DFT (PBE) gives Mn6PtNi5 in P2/m (-3.6% biaxial strain in the (010) plane) a volume of 12.9 Å³ per atom.
DFT (PBE) gives SnSi7C8 in Pm (+0.75% biaxial strain in the (001) plane) a volume of 11.3 Å³ per atom.
DFT (PBE) gives GaHg in #198 a volume of 23.3 Å³ per atom.
RPBE predicts that hcp Zn in #194 has a calculated band gap of 0.00 eV. Measurements on it find a band gap of 0 eV (a metal, no gap).